Simulation summary

Zn₄S₃Te (space group R3m)
functional: HSE12s+SOC
calculated smallest direct gap: 0.895 eV

Ga₂Rh₃La (space group P6/mmm), neutral point defect Va_Ga, 36-atom cell, from the pure elements
functional: HSE
remark: doubtful: it includes the strain energy of another functional's geometry
formation energy: 3.12 eV

SnS₂(1 1 0) surface (space group I-42d), 6.1 Å film
functional: r²SCAN
calculated band gap: 1.45 eV
measured: bulk SnS2 (P-3m1): optical gap = 2.29 eV (300 K, piezoreflectance)

CuScMg₂ (space group P4mm), neutral point defect Cu_Sc, 32-atom cell, from the pure elements
functional: HSE
remark: doubtful: it includes the strain energy of another functional's geometry
formation energy: 0.89 eV

Co₂P₂O₇(0 1 0) surface (space group P2₁/c), 14.5 Å film
functional: GGA-PBEsol
remark: not the ground state
surface energy: 0.65 J/m²

IrNb₃ (space group Pm-3n), point defect Fe_Ir, 1 in 8
functional: GGA-PBEsol
substitution energy: 1.54 eV

Ag6SiGeTe8 (space group Pm)
functional: PET-OMAD-S (machine-learned potential)
volume: 29.8 Å³ per atom

perovskite YTiO3 (space group Pnma)
functional: GGA-PBEsol
density of states within about 0.4 eV of the Fermi level: 0.391 states/eV per atom
spin polarisation near the Fermi level: 64.11 %
largest spin moment on one atom: 0.660 μB
measured: ordered moment = 0.753 μB (for Ti, 2 K, neutron powder diffraction)

B₄P₂AsSb (space group P-4m2)
functional: r²SCAN
lattice constant a: 3.368 Å
lattice constant c: 9.602 Å

Ni₃PtFeMn (space group P4mm)
functional: SOGGA
remark: doubtful: it includes the strain energy of another functional's geometry
formation energy: 0.00 eV per atom

AuCu₄Co₃Ru (space group Imm2)
functional: GGA-PBEsol
net magnetic moment: 0.70 μB per atom

BaAg2VS4 (space group I222), (010) surface, 7.0 Å film
functional: r²SCAN
remark: doubtful: it includes the strain energy of another functional's geometry
surface energy: 0.24 J/m²

Au₃Ca₄Sb (space group I4/mmm)
functional: GGA-PBEsol
density of states within about 0.4 eV of the Fermi level: 0.455 states/eV per atom

InRu₄Sc₅ (space group P4/mmm)
functional: vdW-DF2
remark: doubtful: it includes the strain energy of another functional's geometry
formation energy: -0.62 eV per atom

GaRuSr₄O₈ (space group Cmmm)
functional: r2SCAN+SOC
remark: not the ground state
largest spin moment on one atom: 2.001 μB
largest orbital moment on one atom, in size: 0.022 μB

AlNiPdHf (space group P-6m2)
functional: r²SCAN
density of states within about 0.2 eV of the Fermi level: 0.558 states/eV per atom